| compound | space group | system | method | remark | result | experiment |
|---|---|---|---|---|---|---|
| hexagonal Co6HfGe6 | P6/mmm, No. 191 | under biaxial strain of -0.8% in the (10-10) plane | r²SCAN | - | theoretical band gap 0.00 eV | - |
| LaCdPO | R-3m | - | HSE | - | mean electron mass 0.48 m_e | - |
| orthorhombic C3H20N4O10 | Fmm2, No. 42 | under an applied pressure of 3 GPa | r²SCAN+D3(BJ) | - | volume 7.2 Å³/atom | C3H20N4O10 (Fmm2) at ambient pressure: volume = 8.10 Å³/atom (diffraction) |
| tetragonal CmSe2 | P4/nmm, No. 129 | - | HISS | - | theoretical band gap 0.00 eV | - |
| tetragonal Au2LaSi2 | P4/nmm, No. 129 | - | GGA-PBEsol | - | bulk modulus 122 GPa | - |
| trigonal HgPbSe2 | P3m1, No. 156 | - | WC | - | theoretical smallest direct gap 0.514 eV | - |
| tetragonal NiBa2P2 | I4/mmm, No. 139 | under an applied pressure of 2 GPa | GGA-PBEsol | - | net moment 0.12 μB/atom | - |
| MgCl2 | - | two-dimensional structure, +0.5% in-plane biaxial strain | PET-MAD-S 1.6 (machine-learned potential) | - | lowest optical phonon at the zone centre (negative if imaginary) 153.5 cm⁻¹ | - |
| monoclinic Sn4CdMgO6 | Pm, No. 6 | biaxially strained by +2% in the (001) plane, cell otherwise fixed | rev-vdW-DF2 | - | energy relative to the unstrained cell 2.868 meV/atom; mean in-plane stress, positive in tension 1.436 GPa | - |
| orthorhombic Mg2AsN3 | Cmc21, No. 36 | under +3.38% shear between [100] and [001] | GGA-PBEsol | - | median energy of the optical transitions 7.483 eV; energy relative to the unstrained cell 3.373 meV/atom; shear stress 2.641 GPa | - |
| orthorhombic SnGa3Ag2Zr2 | Fmmm, No. 69 | - | GGA-PBEsol | - | energy of formation -0.41 eV/atom | - |
| monoclinic C26H12F2N2O4 | P21/c, No. 14 | under an applied pressure of 1 GPa | DFT-LDA | - | theoretical band gap 1.48 eV | - |
| trigonal Y2Se3 | P-3m1, No. 164 | under +0.75% shear between [1-100] and [0001] | QSGW | - | theoretical band gap 2.21 eV | - |
| tetragonal BiCu3Te4 | I-42m, No. 121 | - | OFR2 | - | theoretical band gap 0.00 eV | - |
| tetragonal In5Cu | P4/mmm, No. 123 | under biaxial strain of -1.5% in the (100) plane | DFT-LDA | - | volume 21.7 Å³/atom | - |
| orthorhombic Cu3IrTa4 | Pmmm, No. 47 | +0.75% [010] uniaxial strain | HSE | - | volume 15.2 Å³/atom | - |
| X2-Y2SiO5 | - | under biaxial strain of +1.5% in the (010) plane | HSE | - | theoretical smallest direct gap 6.429 eV | unstrained Y2SiO5 (C2/c): optical gap = 6.69 eV (8 K) |
| hexagonal Zn4AuHf | P6/mmm, No. 191 | - | GGA-PBEsol | - | density of states within about 0.2 eV of the Fermi level 0.349 states/eV per atom | - |
| orthorhombic CuBaSO | Pmmm, No. 47 | -0.75% [001] uniaxial strain | r²SCAN | - | lattice constant a 4.163 Å; lattice constant b 4.374 Å; lattice constant c 4.418 Å; density 5.138 g/cm³; mean distance to the nearest neighbour 2.401 Å; shortest distance from S to its first shell of neighbours 2.187 Å | - |
| monoclinic Be2KF5 | C2, No. 5 | +1% strain along the [001] axis, no transverse cell relaxation | GGA-PBEsol | - | energy relative to the unstrained cell -0.121 meV/atom; uniaxial stress, positive in tension 0.233 GPa | - |
| rhombohedral LiH3N3C3Se3Cl | R3m, No. 160 | - | GGA-PBEsol | - | energy of formation -0.14 eV/atom | - |
| orthorhombic C3Si | Pmma, No. 51 | biaxially strained by +4.5% in the (001) plane, cell otherwise fixed | r²SCAN | - | theoretical smallest direct gap 1.048 eV | - |
| tetragonal AuNb8 | I4/mmm, No. 139 | under biaxial strain of +2% in the (001) plane | r²SCAN | - | lattice constant a 9.934 Å; lattice constant c 3.331 Å; density 9.498 g/cm³; mean distance to the nearest neighbour 2.847 Å; shortest distance from Nb to its first shell of neighbours 2.812 Å; longest distance from Nb to its first shell of neighbours 3.365 Å | - |
| NbIrCu4 | F-43m | - | GGA-PBEsol | - | volume 12.5 Å³/atom | - |
| Au3Cd2AsO6 | C2/m | - | vdW-DF3-opt2 | - | theoretical band gap 0.00 eV | - |
| orthorhombic MnCdOS | Pmmn, No. 59 | ↑↑↓↓ spin order | GGA-PBEsol | - | net moment 0.00 μB/atom | - |
| B1-MoN | Fm-3m | - | r²SCAN+SOC | - | density of states within about 0.4 eV of the Fermi level 0.803 states/eV per atom | - |
| Hf5MoIr4 | P4/mmm | - | HISS | - | theoretical band gap 0.00 eV | - |
| GaAsO4 | P21/c | on the lattice of ScAsO4 | GGA-PBEsol | - | bulk modulus 133 GPa | - |
| orthorhombic AlIn2Sb3 | Cmcm, No. 63 | - | SevenNet-l3i5 (machine-learned potential) | doubtful: it relaxed to a cell whose proportions differ from the given one's by over 8% | volume 27.2 Å³/atom | - |
| C10H8I2N2Pt | C2/c | - | HSE | doubtful: it includes the strain energy of another functional's geometry | energy of formation -0.08 eV/atom | - |
| orthorhombic PuNa3O4 | Fmmm, No. 69 | under biaxial strain of +2.4% in the (001) plane | PBE0 | - | volume 13.6 Å³/atom | unstrained PuNa3O4 (Fmmm): volume = 13.32 Å³/atom (298 K, diffraction) |